First-principles data

| Compound | Space group | Case | Theory | Remark | Result | observed |
|---|---|---|---|---|---|---|
| AgAlSe₂ | P3m1, trigonal | - | r2SCAN+D3(BJ) | - | calculated smallest direct gap 1.645 eV | AgAlSe2 (I-42d): band gap = 2.55 eV |
| LiTiZnGa | Pmmm | - | DFT (r2SCAN) | - | average volume per atom 15 Å3/atom | - |
| LiSbF₆ | Fm-3m, cubic | - | r2SCAN+D3(BJ)-ATM | - | lowest optical phonon frequency at Γ (imaginary shown as negative) -57.24 cm^-1; relative permittivity εr (electronic contribution, averaged over directions) 1.871; polarization-averaged long-wavelength refractive index 1.368; Δn (ne − no) 0.000 | - |
| K₂P₂SO₅ | Imm2, orthorhombic | - | mTASK | - | hole effective mass mh* harmonically averaged over directions 4.788 m₀ | - |
| AuAg₃ | I4/mmm, tetragonal | biaxially strained by -1% in the (001) plane | DFT (LDA) | - | calculated band gap Eg 0.0 eV | - |
| Na₃Ag₂AuF₆ | C2/m, monoclinic | - | hybrid DFT (HSE06) | - | calculated band gap Eg 3.4 eV | - |
| ordered SnSe₁.₅Te₀.₅ | P3m1, trigonal | - | rev-vdW-DF2 | - | formation enthalpy -0.2 eV atom⁻¹ | - |
| CaLu2Ru | P4/mmm | - | DFT (r2SCAN) | - | volumetric mass density 7.698 g/cm³; average nearest-neighbor distance 2.993 Å; cell parameter a 3.379 Å; c 9.280 Å; mean distance between the lutetium site and the 9 closest atoms 3.126 Å | - |
| ordered Hf₀.₅Ti₀.₅W₃ | Cmmm, orthorhombic | - | DFT (PBEsol) | - | average volume per atom 16 Å3/atom | - |
| MgTiCuPt | F-43m, cubic | - | r2SCAN+SOC | - | DOS within ~0.2 eV of EF 0.724 states/eV per atom; avg. Fermi velocity vF 3.229 10⁵ m/s | - |
| CaNi₂SiAs | I4mm, tetragonal | - | PET-OMat-S (machine-learned potential) | - | average volume per atom 16 Å3/atom | - |
| ordered Na₀.₅Li₀.₅MgBN₂ | C222, orthorhombic | - | hybrid DFT (HSE06) | - | calculated band gap Eg 3.4 eV | - |
| LiMg₂GaS₄ | I-42m, tetragonal | - | DFT (r2SCAN) | - | hole effective mass mh* harmonically averaged over directions 0.754 m₀ | - |
| ordered CsRb₀.₅K₀.₅S | P-4m2, tetragonal | - | DFT (PBEsol) | - | static k value 7 | - |
| RaPbWO₆ | P312, trigonal | - | DFT (r2SCAN) | - | average volume per atom 17 Å3/atom | - |
| MgZn2O3 | I-4m2 | - | PET-MAD-S 1.6 (machine-learned potential) | - | lattice thermal conductivity (κxx + κyy + κzz)/3 at 300 K 35.24 W/m-K; κ_lat ⊥ c at 300 K 39.13 W/m-K; average κL at 300 K (isotopically pure) 38.32 W/m-K | - |
| YAgSn | F-43m | - | DFT (PBEsol) | doubtful | EPC constant λ 0.082; electronic mean free path ℓ at 300 K 20.42 nm | - |
| AgAl₅ | P1, triclinic | - | DFT (PBEsol) | - | volumetric mass density 4.090 g/cm³; average nearest-neighbor distance 2.799 Å; cell parameter a 2.859 Å; cell parameter along the b axis 5.651 Å; c 6.567 Å; mean distance between the silver site and the 12 closest atoms 2.859 Å | - |
| OsInOCl₄ | C2/m, monoclinic | - | rVV10 | - | formation enthalpy -1.0 eV atom⁻¹ | - |
| ordered Cs₁.₅Rb₀.₅PdTe₂ | C2, monoclinic | at p = 2 GPa | SevenNet-l3i5 (machine-learned potential) | - | average volume per atom 36 Å3/atom | - |
| ScAgSe2 | P-3m1 | - | BEEF-vdW | - | average volume per atom 23 Å3/atom | - |
| NiAs-type AlP | P6₃/mmc, hexagonal | at p = 8 GPa | MACE-MPA-0 (machine-learned potential) | without LO-TO splitting | highest-frequency Γ mode without LO–TO splitting 335 cm^-1 | - |
| Sc₂ZnO₄ | R3m, rhombohedral | - | DFT (r2SCAN) | - | static k value 19 | - |
| half-Heusler ZrPdGe | - | - | DFT (PBEsol) | - | bulk modulus 145 GPa | - |